Calculations on rhombohedral lanthanum iron oxide (R3̄c) with DFT-HSE06 yield a largest atomic magnetic moment of 3.97 Bohr magnetons, a spontaneous magnetization of 0.00 T and an energy change from FM to the most stable non-FM ordering of -227 meV per magnetic atom. As measured, LaFeO3 (Pnma) has a saturation magnetisation of 0.008294 T (weak ferromagnetism of canted antiferromagnet). As measured, LaFeO3 (orthorhombic perovskite, Pnma) has an ordered moment of 4.6 μB (for Fe).